Simulation summary

* MnInGaF6 (space group P312): r2SCAN+U volume 16.5 Å³ per atom
* SrZnNiF6 (space group P-31c): r2SCAN+U volume 14.0 Å³ per atom
* 2H-PbI2 (space group P-3m1): r2SCAN+rVV10 volume 42.3 Å³ per atom; vs experiment: volume = 41.79 Å³/atom (diffraction)
* chenite Pb4Cu(SO4)2(OH)6: r²SCAN volume 12.2 Å³ per atom; vs experiment: volume = 12.11 Å³/atom (diffraction)
* parakeldyshite (Na2ZrSi2O7) (space group P-1): r²SCAN volume 12.4 Å³ per atom; vs experiment: volume = 12.61 Å³/atom (diffraction)
* CaCu6O8 (space group Fm-3m): r²SCAN volume 12.8 Å³ per atom
* La6CrGe2S14 (space group P1): r²SCAN volume 23.7 Å³ per atom
* Hf5Ga2C3 (space group R-3m): r²SCAN volume 15.5 Å³ per atom